First-principles data

Compound & Symmetry & Case & Theory & Remark & Result & lab value \\
\hline
ordered NiP0.5As0.5 & Amm2 & -0.5% (001) biaxial strain & PBEsol & - & density of states N(E) averaged over approximately EF ± 0.4 eV 0.531 states/eV per atom; strain energy Es 0.493 meV atom⁻¹; average of the two in-plane principal stresses (tension taken as positive) -1.104 GPa & - \\
ordered Na1.5Li1.5P & P3m1 & - & PBE & - & computed E_gap 1.10 eV & - \\
Sc3SnC & Pm-3m & with the lattice vectors of Sc3AlC & LDA & - & density of states N(E) averaged over approximately EF ± 0.2 eV 0.485 states/eV per atom & - \\
Y2AlBN4 & Cm & at 10 GPa & GLLB-SC & doubtful & hole effective mass mh* harmonically averaged over directions 2.289 m_0 & - \\
fcc nickel & - & - & PBEsol & - & density of states N(E) averaged over approximately EF ± 0.2 eV 1.635 states/eV per atom; mean Fermi velocity ⟨vF⟩ 2.901 10⁵ m/s; DOS spin polarization near EF -79.17 %; largest single-site spin moment (m_max) 0.685 Bohr magnetons & ordered moment = 0.62 μB (for Ni, neutron scattering) \\
AlBNAs & P-6m2 & +1% (0001) biaxial strain & LDA & doubtful & hole effective mass mh* harmonically averaged over directions 0.224 m_0 & - \\
ZrSnSe4 & C2/m & uniaxial ε_[001] = +2%, ε⊥ = 0 & PBE+D3(BJ) & - & density of states N(E) averaged over approximately EF ± 0.2 eV 0.257 states/eV per atom; strain energy Es 2.497 meV atom⁻¹; uniaxial tensile stress (negative in compression) 1.673 GPa & - \\
GaVC2 & P3m1 & +2.4% (0001) biaxial strain & PBEsol & - & V/N 12.0 Å³/atom & - \\
Sr2MgWO6 & I4/m & -1% uniaxial strain along [001] & LDA & - & a 5.514 Å; lattice parameter c 7.823 Å; crystal density 6.694 g/cm3; avg. NN distance rNN 2.050 Å; shortest O–neighbor distance in the first coordination shell 1.909 Å; longest O bond length in the first coordination shell 2.032 Å & unstrained Sr2MgWO6 (I4/m): a = 5.588, c = 7.949 Å (295 K, X-ray diffraction) \\
WN2 (tungsten dinitride) & P-6m2 & ε_[1-100] = +1%, uniaxial & PBE & - & strain energy Es 1.432 meV atom⁻¹; uniaxial tensile stress (negative in compression) 4.919 GPa & - \\
zinc-blende CdS & F-43m & at 4 GPa & GW (G0W0 from PBE) & - & computed E_gap 2.08 eV & CdS (zincblende, F-43m) at ambient pressure: band gap = 2.4 eV (300 K, direct) \\
HfN (hafnium mononitride) & P63/mmc & - & PET-OMAD-S (machine-learned potential) & - & c44 139.2 GPa; VRH Poisson's ratio 0.245; longitudinal sound velocity vl (polycrystalline) 5.663 km s⁻¹; polycrystalline shear wave velocity 3.291 km s⁻¹; Debye temperature ΘD from the average sound velocity 483.9 K & HfN (Fm-3m): Debye temperature = 421 K (calorimetric); HfN (cubic, Fm-3m): Poisson's ratio = 0.25 \\
calcite-type gallium borate & R-3c & -2.4% (0001) biaxial strain & r²SCAN & doubtful & hole effective mass mh* harmonically averaged over directions 1.723 m_0 & - \\
ordered MoSe1.5Te0.5 & Imm2 & +3% (010) biaxial strain, out-of-plane dimension fixed & r2SCAN+D3(BJ) & - & hole effective mass mh* harmonically averaged over directions 0.906 m_0; strain energy Es 23.22 meV atom⁻¹; average of the two in-plane principal stresses (tension taken as positive) 5.555 GPa & - \\
YIn2N3 & Immm & with the lattice vectors of YSc2N3 & PET-OMAD-S (machine-learned potential) & - & K0 228 GPa & - \\
Hf3MoN4 & Cmmm & - & PET-MAD-S 1.6 (machine-learned potential) & - & Hill-averaged shear modulus GH 101.3 GPa; Young's modulus (Voigt–Reuss–Hill average) 267.2 GPa; VRH Poisson's ratio 0.318; longitudinal sound velocity vl (polycrystalline) 5.469 km s⁻¹; polycrystalline shear wave velocity 2.824 km s⁻¹; Debye temperature ΘD from the average sound velocity 420.4 K & - \\
Pb3SnTe4 & P4/mmm & -2.4% (001) biaxial strain & AM05 & - & computed E_gap 0.19 eV & - \\
TiHfCN & Pm & - & PBEsol & - & V/N 10.8 Å³/atom & - \\
ordered SnW0.5Mo0.5Se4 & Imm2 & uniaxial ε_[001] = +2.4%, ε⊥ = 0 & r2SCAN+rVV10 & - & density of states N(E) averaged over approximately EF ± 0.4 eV 0.183 states/eV per atom; strain energy Es 5.604 meV atom⁻¹; uniaxial tensile stress (negative in compression) 3.360 GPa & - \\
Ta6AlSiC4 & P-6m2 & - & rev-vdW-DF2 & - & density of states N(E) averaged over approximately EF ± 0.4 eV 0.327 states/eV per atom & - \\
ordered In0.5Ga0.5P0.5Sb0.5 & R3m & ε_[0001] = -0.8%, uniaxial & WC & - & density of states N(E) averaged over approximately EF ± 0.2 eV 0.151 states/eV per atom; mean Fermi velocity ⟨vF⟩ 3.674 10⁵ m/s & - \\
VTaN2 & P-3m1 & - & LDA & doubtful: it includes the strain energy of another functional's geometry & enthalpy of formation -1.42 eV/atom & - \\
ordered Zr0.75Hf0.25O2 & Pmm2 & ε_[100] = -1.5%, uniaxial & PBEsol & - & a 3.525 Å; cell parameter along the b axis 7.219 Å; lattice parameter c 5.172 Å; crystal density 7.319 g/cm3; avg. NN distance rNN 2.064 Å; shortest Hf–neighbor distance in the first coordination shell 2.049 Å & - \\
LiI & P63mc & -2.25% biaxial strain in the (0001) plane & PBEsol & - & V/N 31.1 Å³/atom & unstrained LiI (Fm-3m): volume = 27.00 Å³/atom (diffraction) \\
β-silicon nitride & P63/m & at 15 GPa & PBEsol & - & V/N 9.9 Å³/atom & Si3N4 (P63/m) at ambient pressure: volume = 10.39 Å³/atom (200 K, diffraction) \\
B2 NiAl & Pm-3m & - & MACE-MPA-0 (machine-learned potential) & - & V/N 12.0 Å³/atom & volume = 11.96 Å³/atom (diffraction) \\
ordered AlP0.5As0.5 & P3m1 & +1.5% (0001) biaxial strain & r²SCAN & without LO-TO splitting & highest Γ-point phonon frequency 463 cm-1 & - \\
LiGaO2 (lithium gallium oxide) & Pna21 & -0.5% (010) biaxial strain & PET-OMat-S (machine-learned potential) & - & strain energy Es 0.277 meV atom⁻¹; average of the two in-plane principal stresses (tension taken as positive) -0.794 GPa & - \\
Ru7B3 & P63mc & +2% (10-10) biaxial strain & TPSS & - & density of states N(E) averaged over approximately EF ± 0.4 eV 0.900 states/eV per atom & - \\
Nb3Ta3PtAl & R3 & +0.75% (0001) biaxial strain & PET-OMAD-S (machine-learned potential) & - & strain energy Es 1.419 meV atom⁻¹; average of the two in-plane principal stresses (tension taken as positive) 1.762 GPa & - \\
orthorhombic cesium calcium iodide & - & - & PBE0@PBE & - & computed minimum direct band gap 5.458 eV & - \\
β-chromic phosphate & Cmcm & - & PBE+U & - & enthalpy of formation -2.58 eV/atom & - \\